Calculated properties

We ran r2SCAN+D4 on LaCoGe$_3$ (space group No. 107) and found that its spin contribution to the Co magnetic moment is 0.00 Bohr magnetons. We ran GGA-PBEsol on 3R-silver indium oxide and found that its calculated band gap E$_g$ is 0.26 eV. Experiment gives it a band gap of 2.0 eV. We ran rVV10, under hydrostatic pressure on ilmenite iron(II) titanate (space group No. 148) and found that its B$_0$ is 183 GPa. When it is measured, the bulk modulus is 181 GPa (powder, synchrotron X-ray diffraction in a multi-anvil press). When Rh2Si (space group Pnma) is calculated with MS2, the volume is 12.9 Å³ per atom. We ran r2SCAN0 on LiI (space group Fm-3m) and found that its calculated band gap E$_g$ is 6.42 eV. Experimentally, LiI (Fm-3m) has a band gap of 6.1 eV (rock salt, mostly low-temperature values). When GdPt (space group No. 62) is calculated with r2SCAN0, the net magnetization is 3.62 μB per atom. As measured, it has a net moment of 3.35 μB/atom (at 4.2 K, from the spontaneous magnetisation). We ran HSE on dolerophanite (copper oxysulfate) (remark: in its own antiferromagnetic order) and found that its net magnetization is 0.00 μB per atom. When CuS0.5O2.5 (alloy, C2/m) is measured, the saturation moment per atom is 0.0575 μB (along b, 1.5 K, neutron diffraction). We ran PBE+D3 on half-Heusler titanium nickel tin and found that its B$_0$ is 136 GPa. Experiment gives it a bulk modulus of 124.9 GPa. When kyawthuite (bismuth antimonate) is calculated with r2SCAN0, the calculated direct gap E$_g$^dir is 5.82 eV. When LuCo$_3$ (space group No. 166) is calculated with vdW-DF2, the spin contribution to the Lu magnetic moment is 0.17 Bohr magnetons and the spin contribution to the Co magnetic moment is 1.51 Bohr magnetons. We ran HSE on chalcopyrite silver gallium selenide (space group No. 122) (remark: of the electrons alone, at long wavelengths) and found that its refractive index (RI) is 2.63 and its Δn is 0.0229. Experiment gives it a refractive index of 2.57 (chalcopyrite) and a size of the birefringence of 0.033 (single crystal, negative uniaxial). When scheelite-type strontium molybdate (space group No. 88) is calculated with optB88-vdW, the a-axis lattice constant is 5.420 angstrom and the c lattice constant is 12.040 angstrom. As measured, SrMoO4 (I41/a) has a = 5.38, c = 11.98 Å (H0_4 type). We ran RPBE on HoAu$_2$ (space group No. 139) and found that its enthalpy of formation is -0.87 eV atom⁻¹. We ran rVV10 on C15 CaAl2 (space group Fd-3m) and found that its elastic constant C$_{33}$ is 115 GPa, its elastic constant C$_{44}$ is 41.4 GPa and its elastic constant C$_{66}$ is 41.4 GPa. When L12 Fe$_3$Pt (space group No. 221) is calculated with GGA-PBE, the net magnetization is 2.12 μB per atom. Experiment gives it a saturation moment per atom of 2.2 μB (Cu3Au (L1_2) type, ordered, extrapolated to 0 K, magnetization). When SnP$_2$S$_6$ (space group No. 146) is calculated with r²SCAN, the enthalpy of formation is -0.36 eV atom⁻¹.